First-principles data

Crystal  Symmetry  System  Method  Remark  Result  measured
Au2CuIn  P4/mmm  point defect In_Au (q = 0), referenced to the elemental phases, 32 atoms per supercell, biaxial ε_∥ = +1% in (001)  PW91  doubtful: it includes the strain energy of another functional's geometry  defect formation energy 0.7 eV  -
CdHgZnS3  P3m1  -  PBEsol  without LO-TO splitting  top optical phonon 321 cm⁻¹  -
orthorhombic W2C  -  (010) face, 9.1 Å thin film  RPBE  doubtful: it includes the strain energy of another functional's geometry  surface energy 3.1 J/m²  -
V  Im-3m  (110) surface, 6.3 Å film  PBE  -  density of states within about 0.2 eV of the Fermi level 1.572 states/eV per atom  -
ordered W0.75Mo0.25Si2  Immm  (010) face, 7.9 Å thin film  vdW-DF-cx  -  computed band gap 0.0 eV  -
Li6CoCl8  I4/mmm  point defect Mg_Li, site fraction 1/12  PBE  doubtful  density of states within about 0.4 eV of the Fermi level 0.175 states/eV per atom; spin polarisation near the Fermi level -100 %  -
YAlO3  Pnma  (100) surface, 8.0 Å film  PBEsol  -  electron affinity 2.8 eV  -
AlSb  F-43m  (110) face, 15.4 Å thin film  PW91  doubtful: it includes the strain energy of another functional's geometry  surface energy 0.6 J/m²  -
LaYGeI2  R3m  two-dimensional crystal, 2L  HSE06  doubtful: the run may have ended in a false, metastable or unconverged electronic or spin state  computed smallest direct gap 0.497 eV  -
IrCoSi2  P2_1  (001) face, 13.9 Å thin film  PBE  -  work function 4.6 eV  -
WMoS2Se2  P3m1  point defect S_Se (q = 0) (site 3 of 4), cell size N_atoms = 36  PBE0  -  computed widest gap near the Fermi level 1.570 eV; computed gap between filled and empty levels 1.570 eV  WMoS2Se2 (alloy, P63/mmc): optical gap 1.74 eV (nanostructure, UV-Vis absorbance)
Cd2AsBr  P3m1  (11-20) face, 4.4 Å thin film  HSE06  -  ionization potential 6.0 eV  -
B27 TiSi  -  (100) face, 9.8 Å thin film  SevenNet-0 (machine-learned potential)  -  surface energy 2.0 J/m²  -
AlH3  R-3c  (11-20) face, 6.6 Å thin film  PBEsol  -  surface energy 0.7 J/m²  -
Li2VO3  Cc  (010) face, 8.5 Å thin film  PBE+U  -  electron affinity 3.9 eV  -
BaAl2Te4  I422  (100) surface, 12.7 Å film  rev-vdW-DF2  -  ionization potential 5.4 eV  -
Zr5Al2C3  R-3m  point defect v_C (q = 0) (site 2 of 2), 30-atom cell, chemical potentials of the pure elements  PBEsol  -  defect formation energy 3.1 eV  -
RbAu4In2  I4/mcm  (101) face, 12.1 Å thin film  r²SCAN+SOC  -  work function 3.2 eV  -
CaMgGe2Si2  R3m  -  PET-OMat-S (machine-learned potential)  -  energy of formation -0.2 eV per atom  -
calcite-type NiCO3  -  -  r²SCAN  -  largest spin moment on one atom 1.674 μB  ordered moment 1.9 μB (for Ni, at 4.5 K, by neutron diffraction, on a powder)
Sc2S2Se  I-4m2  (100) surface, 5.7 Å film  LDA  -  electron affinity 5.5 eV  -
ordered NiGe0.5Si0.5  Pmn2_1  (010) face, 15.7 Å thin film  LDA  -  work function 4.6 eV  -
ordered Sn1.5Ge1.5N4  R3  -  HSE06@PBE  -  computed widest gap near the Fermi level 1.852 eV; computed gap between filled and empty levels 1.852 eV  -
ordered Al0.2Sc0.8N  R-3m  point defect O_i (q = 0), cell size N_atoms = 40  r²SCAN  -  computed widest gap near the Fermi level 0.437 eV; computed gap between filled and empty levels 0.437 eV  -